DFT results

Ag13Te (space group P-1)
functional: r²SCAN+rVV10
bulk modulus B0: 87 GPa

CuLi2Cs3Te3 (space group Cmme)
functional: r²SCAN+rVV10
formation energy per atom: -1.05 eV atom⁻¹

CeRa2O4 (space group I4/mmm)
functional: DFT-r2SCAN
cell volume per atom: 19.9 A^3/atom

Li4Mn2V3Sb3O16 (space group Cm)
functional: r²SCAN+U
OH adsorption free energy: -0.54 eV

Au7Hf (space group Fm-3m)
functional: DFT-r2SCAN
cell volume per atom: 18.0 A^3/atom

(100)-oriented ZnTlB5O10 surface (space group P21/c)
functional: DFT-r2SCAN
surface formation energy: 0.96 J/m²

W3VC4 (space group P63/mmc)
functional: DFT-r2SCAN
bulk modulus B0: 373 GPa

SrSi6N8 (space group Pmn21)
functional: G0W0 with spin-orbit coupling
computed band gap: 3.97 eV
experimental value: SrSi6N8 (Imm2): band gap = 3.6 eV (powder, diffuse reflectance edge)